Sc2CF2 (P-3m1); PBEsol; ρ_calc: 3.663 g/cc; average nearest-neighbor distance: 2.202 Å; unit-cell edge length a: 3.261 Å; lattice constant c: 6.885 Å; Sc-site bond length averaged over the 7 nearest neighbours: 2.357 Å
ilmenite-type ZnMnO3; PBEsol; ρ_calc: 5.782 g/cc; average nearest-neighbor distance: 1.902 Å; unit-cell edge length a: 4.939 Å; lattice constant c: 13.73 Å; Zn-site bond length averaged over the 6 nearest neighbours: 2.119 Å [experiment: a = 4.965, c = 13.785 Å (powder neutron diffraction)]
WTaTe4 (P-6m2); rev-vdW-DF2; ρ_calc: 9.250 g/cc; average nearest-neighbor distance: 2.770 Å; unit-cell edge length a: 3.604 Å; lattice constant c: 13.96 Å; Ta-site bond length averaged over the 6 nearest neighbours: 2.792 Å
YGaN2 (P4/mmm); PBEsol; ρ_calc: 6.232 g/cc; average nearest-neighbor distance: 2.305 Å; unit-cell edge length a: 3.285 Å; lattice constant c: 4.610 Å; Ga-site bond length averaged over the 6 nearest neighbours: 2.317 Å
TiVO4 (I-4m2), Imm2 before geometry optimization; LDA; ρ_calc: 4.231 g/cc; average nearest-neighbor distance: 1.895 Å; unit-cell edge length a: 3.721 Å; lattice constant c: 9.229 Å; smallest separation between any vanadium atom and another atom: 1.887 Å
Al5Co3 (Im-3m); PBEsol; ρ_calc: 5.306 g/cc; average nearest-neighbor distance: 2.511 Å; unit-cell edge length a: 5.800 Å; Al-site bond length averaged over the 8 nearest neighbours: 2.511 Å
MgCu2S2Se (P3m1); PBEsol; ρ_calc: 4.138 g/cc; average nearest-neighbor distance: 2.281 Å; unit-cell edge length a: 3.803 Å; lattice constant c: 9.437 Å; Cu-site bond length averaged over the 4 nearest neighbours: 2.296 Å
SrBaTi2O6 (P4/mmm); PBEsol; ρ_calc: 5.696 g/cc; average nearest-neighbor distance: 2.117 Å; unit-cell edge length a: 3.931 Å; lattice constant c: 7.859 Å; Ba-site bond length averaged over the 12 nearest neighbours: 2.808 Å
CaGe2 (I4/mmm); PBE; ρ_calc: 4.586 g/cc; average nearest-neighbor distance: 2.866 Å; unit-cell edge length a: 3.585 Å; lattice constant c: 10.44 Å; smallest separation between any calcium atom and another atom: 3.125 Å
ferroelectric orthorhombic ZrO2, under 7.5 GPa; PBEsol; ρ_calc: 6.279 g/cc; average nearest-neighbor distance: 2.052 Å; smallest separation between any zirconium atom and another atom: 2.022 Å [experiment: ZrO2 (phase not stated) at ambient pressure: density = 5.7 g/cm³ (298 K)]
Al3InN4 (Pm-3m), -3% [110] uniaxial strain; LDA; ρ_calc: 5.649 g/cc; average nearest-neighbor distance: 2.080 Å; smallest first-neighbour distance of indium: 2.080 Å; longest In–neighbour distance in the first coordination sphere: 2.139 Å; average strain perpendicular to the loading direction: 0.628 %
hexagonal Ni2In (P6_3/mmc); PBE; ρ_calc: 9.077 g/cc; average nearest-neighbor distance: 2.539 Å; unit-cell edge length a: 4.319 Å; lattice constant c: 5.258 Å; mean first-shell distance ⟨R⟩ for the Ni site: 2.750 Å [experiment: a = 4.18, c = 5.13 Å (B82)]
ZrNbIr2 (Amm2); r2SCAN; ρ_calc: 13.61 g/cc; average nearest-neighbor distance: 2.688 Å; unit-cell edge length a: 4.388 Å; cell parameter along the b axis: 3.093 Å; lattice constant c: 10.22 Å; Ir-site bond length averaged over the 9 nearest neighbours: 2.797 Å
half-Heusler YNiBi; PBEsol; ρ_calc: 9.100 g/cc; average nearest-neighbor distance: 2.765 Å; unit-cell edge length a: 6.385 Å; Ni-site bond length averaged over the 8 nearest neighbours: 2.765 Å [experiment: a = 6.412 Å (polycrystal)]
K2LiBiCl6 (P4/mmm); PBEsol; ρ_calc: 2.830 g/cc; average nearest-neighbor distance: 2.753 Å; unit-cell edge length a: 5.274 Å; lattice constant c: 10.69 Å; K-site bond length averaged over the 17 nearest neighbours: 3.881 Å
PtFeCo3Ni3 (P4mm); PBEsol; ρ_calc: 11.23 g/cc; average nearest-neighbor distance: 2.476 Å; unit-cell edge length a: 3.555 Å; lattice constant c: 7.062 Å; Pt-site bond length averaged over the 12 nearest neighbours: 2.535 Å
LuIn3 (Pm-3m), -3.6% biaxial strain parallel to (001); PBEsol; ρ_calc: 9.820 g/cc; average nearest-neighbor distance: 3.075 Å; smallest first-neighbour distance of lutetium: 3.075 Å; longest Lu–neighbour distance in the first coordination sphere: 3.182 Å; (001) out-of-plane strain: 3.006 %
HfMoTe4 (Pm); rVV10; ρ_calc: 7.460 g/cc; average nearest-neighbor distance: 2.840 Å; unit-cell edge length a: 6.626 Å; cell parameter along the b axis: 3.759 Å; lattice constant c: 14.03 Å; conventional unit cell angle β: 90.64 °
Pt6FeNi7 (P4/mmm); PBE; ρ_calc: 14.80 g/cc; average nearest-neighbor distance: 2.563 Å; unit-cell edge length a: 3.110 Å; lattice constant c: 19.00 Å; mean first-shell distance ⟨R⟩ for the Pt site: 2.671 Å
SiSSe (P3m1); PBE+D3(BJ); ρ_calc: 3.992 g/cc; average nearest-neighbor distance: 2.371 Å; unit-cell edge length a: 3.371 Å; lattice constant c: 5.878 Å; Si-site bond length averaged over the 6 nearest neighbours: 2.386 Å [experiment: SiSSe (phase not stated): density = 2.67 g/cm³ (orthorhombic, shock-synthesised, X-ray density)]
Mo2Sn2S5Se3 (Cm); rev-vdW-DF2; ρ_calc: 5.098 g/cc; average nearest-neighbor distance: 2.474 Å; unit-cell edge length a: 24.02 Å; cell parameter along the b axis: 3.482 Å; lattice constant c: 6.666 Å; conventional unit cell angle β: 105.0 °
GaAlSb2 (P-4m2); PBEsol; ρ_calc: 4.874 g/cc; average nearest-neighbor distance: 2.657 Å; unit-cell edge length a: 4.347 Å; lattice constant c: 6.134 Å; Sb-site bond length averaged over the 4 nearest neighbours: 2.660 Å
AlGaP2 (P3m1); PBEsol; ρ_calc: 3.245 g/cc; average nearest-neighbor distance: 2.359 Å; unit-cell edge length a: 3.847 Å; lattice constant c: 6.334 Å; P-site bond length averaged over the 4 nearest neighbours: 2.362 Å
V2WC3 (P-62c); r2SCAN; ρ_calc: 9.212 g/cc; average nearest-neighbor distance: 2.137 Å; unit-cell edge length a: 4.958 Å; lattice constant c: 5.449 Å; C-site bond length averaged over the 6 nearest neighbours: 2.142 Å
LuCu2Si2 (I4/mmm); PBEsol; ρ_calc: 8.028 g/cc; average nearest-neighbor distance: 2.453 Å; unit-cell edge length a: 3.865 Å; lattice constant c: 9.923 Å; Lu-site bond length averaged over the 16 nearest neighbours: 3.055 Å [experiment: a = 3.907, c = 9.995 Å (ThCr2Si2 type, powder, 300 K, X-ray diffraction)]
AlGaN2 (Pmma); rev-vdW-DF2; ρ_calc: 3.361 g/cc; average nearest-neighbor distance: 1.816 Å; unit-cell edge length a: 7.088 Å; cell parameter along the b axis: 3.153 Å; lattice constant c: 5.514 Å; Ga-site bond length averaged over the 3 nearest neighbours: 1.852 Å
TaCu (P4/nmm); PBE; ρ_calc: 13.15 g/cc; average nearest-neighbor distance: 2.667 Å; unit-cell edge length a: 3.268 Å; lattice constant c: 5.782 Å; Ta-site bond length averaged over the 14 nearest neighbours: 2.933 Å
Nb2CrSi6 (C222); PBEsol; ρ_calc: 5.535 g/cc; average nearest-neighbor distance: 2.501 Å; unit-cell edge length a: 4.625 Å; cell parameter along the b axis: 8.162 Å; lattice constant c: 6.459 Å; Nb-site bond length averaged over the 10 nearest neighbours: 2.652 Å
cubic perovskite CsPbF3; PBEsol; ρ_calc: 5.937 g/cc; average nearest-neighbor distance: 2.603 Å; unit-cell edge length a: 4.807 Å; Pb-site bond length averaged over the 6 nearest neighbours: 2.403 Å [experiment: density = 6 g/cm³, a = 4.81 Å (perovskite, high-temperature form)]
AlB2-type ZrB2 (P6/mmm); PBEsol; ρ_calc: 6.215 g/cc; average nearest-neighbor distance: 2.055 Å; unit-cell edge length a: 3.152 Å; lattice constant c: 3.503 Å; Zr-site bond length averaged over the 12 nearest neighbours: 2.526 Å [experiment: density = 6.09 g/cm³ (hexagonal, from X-rays), a = 3.17, c = 3.532 Å (polycrystal, X-ray diffraction)]
Pb5SSe2Te2 (Imm2); PBEsol; ρ_calc: 8.231 g/cc; average nearest-neighbor distance: 3.042 Å; unit-cell edge length a: 4.377 Å; cell parameter along the b axis: 6.231 Å; lattice constant c: 21.91 Å; Pb-site bond length averaged over the 6 nearest neighbours: 3.107 Å
Ta3NbC4 (C2/m), C2/m order with 46% unlike pairs; PBE; ρ_calc: 12.63 g/cc; average nearest-neighbor distance: 2.233 Å; unit-cell edge length a: 10.98 Å; cell parameter along the b axis: 6.336 Å; lattice constant c: 5.486 Å; conventional unit cell angle β: 109.5 °